When tetragonal ordered In₀.₅Al₀.₅Sb (I-42d) (+2% biaxial strain parallel to (001)) is calculated with PBEsol, the volume is 32.4 Å³/atom.
When tetragonal Sr₂NbTiO₆ (P4/mmm) (-0.5% biaxial strain parallel to (001)) is calculated with PBEsol, the volume is 12.3 Å³/atom.
We ran r2SCAN on zinc-blende NbN and found that its volume is 13.4 Å³/atom. Measurements on NbN (Fm-3m) find a volume of 10.47 Å³/atom (diffraction).
When trigonal Al₆P₅As (P3m1) (at 1 GPa) is calculated with GFN1-xTB (tight binding), the volume is 21.2 Å³/atom.
When monoclinic In₂V₂O₃S₃ (C2) (+0.8% biaxial strain parallel to (001)) is calculated with CHGNet 0.3.0 (machine-learned potential), the volume is 17.9 Å³/atom.
We ran SevenNet-0+D3(BJ) (machine-learned potential) on Li6Hf2O7 (C2/c) (+1.2% uniaxial strain along [100]) and found that its volume is 10.2 Å³/atom.
When GeHfO3 (Pm-3m) is calculated with LAK, the volume is 13.8 Å³/atom.
We ran SevenNet-0 (machine-learned potential) on trigonal PdPtTe₂ (P-3m1) (at 2 GPa) and found that its volume is 22.0 Å³/atom.
We ran PBEsol on Ni3Te2 (P21/m) and found that its volume is 16.6 Å³/atom. In experiments on Ni3Te2 (P21/m), the volume is 17.41 Å³/atom (diffraction).
We ran PET-OMat-S (machine-learned potential) on monoclinic ordered Sn₀.₂₅Si₀.₂₅Ge₀.₅ (Cm) (+1% biaxial strain parallel to (001)) and found that its volume is 26.0 Å³/atom.
We ran LDA on hexagonal ordered Sn₀.₂₅Ge₀.₇₅ (P6₃mc) and found that its volume is 25.4 Å³/atom.
We ran r2SCAN on In3GaO6 (R3) and found that its volume is 12.0 Å³/atom.
We ran PET-OMAD-S (machine-learned potential) on willemite-II Si₃N₄ (I-43d) and found that its volume is 9.6 Å³/atom. In experiments on Si3N4 (P63/m), the volume is 10.40 Å³/atom (295 K, diffraction).
When monoclinic I₂O₅ (P2₁/c) (-1.5% biaxial strain parallel to (010)) is calculated with PBEsol, the volume is 14.8 Å³/atom.
We ran RPBE on monoclinic Ni₂Pt₂GeSi₃ (Pm) (-0.8% [010] uniaxial strain) and found that its volume is 14.5 Å³/atom.
We ran PBE+D3(BJ) on trigonal PbBi₄Te₇ (P-3m1) and found that its volume is 33.7 Å³/atom.
When ZrSn4S10 (P-3m1) is calculated with PET-OMat-S+D3(BJ) (machine-learned potential), the volume is 22.4 Å³/atom.
We ran EAM (force field) on orthorhombic Pt₂NiAg₂Cu₇ (Pmmm) (-3.6% biaxial strain parallel to (001)) and found that its volume is 12.6 Å³/atom.
When Sc3TiN4 (Pm-3m) (+2% uniaxial strain along [111]) is calculated with PBEsol, the volume is 10.7 Å³/atom.
We ran PBEsol on hexagonal ordered Na₀.₇₅Li₀.₂₅S (P-6m2) and found that its volume is 20.5 Å³/atom.
We ran PBE on cubic CsW₂N₆ (Fd-3m) (at 10 GPa) and found that its volume is 15.5 Å³/atom.
When monoclinic VSn₃S₈ (P2/m) (+0.75% [100] uniaxial strain) is calculated with PBE+D3(BJ), the volume is 21.1 Å³/atom.
When orthorhombic MgTiGeO₅ (Amm2) is calculated with rigid-ion Morse (force field), the volume is 11.2 Å³/atom.
When tetragonal InGa₂Sb₃ (I-4m2) is calculated with LDA, the volume is 29.5 Å³/atom.
When tetragonal V₂AlO₄ (I4₁/amd) (-0.5% biaxial strain parallel to (001)) is calculated with SevenNet-l3i5 (machine-learned potential), the volume is 10.6 Å³/atom. In experiments on unstrained V2AlO4 (Fd-3m), the volume is 9.82 Å³/atom (diffraction).
We ran PBEsol on orthorhombic ordered SnS₁.₅Se₀.₅ (Imm2) (+1.2% [100] uniaxial strain) and found that its volume is 24.0 Å³/atom.
We ran PBE on rhombohedral WMn₄Co₁₀Ge₅ (R-3m) and found that its volume is 12.1 Å³/atom.
We ran MACE-MPA-0 (machine-learned potential) on trigonal YAlInN₃ (P3m1) and found that its volume is 12.1 Å³/atom.
We ran PBE on hcp Co (P6₃/mmc) (-0.8% biaxial strain parallel to (0001)) and found that its volume is 10.7 Å³/atom. When unstrained Co (P63/mmc) is measured, the volume is 11.07 Å³/atom (diffraction).
When cubic AlSb (F-43m) is calculated with PBEsol, the volume is 29.1 Å³/atom. As measured, AlSb (F-43m) has a volume of 28.86 Å³/atom (diffraction).
We ran MACE-MPA-0 (machine-learned potential) on tetragonal BaSrNb₂O₆ (P4/mmm) and found that its volume is 13.9 Å³/atom.
When Cu2SnGeO6 (R3) (at 4 GPa) is calculated with MACE-MPA-0 (machine-learned potential), the volume is 10.7 Å³/atom.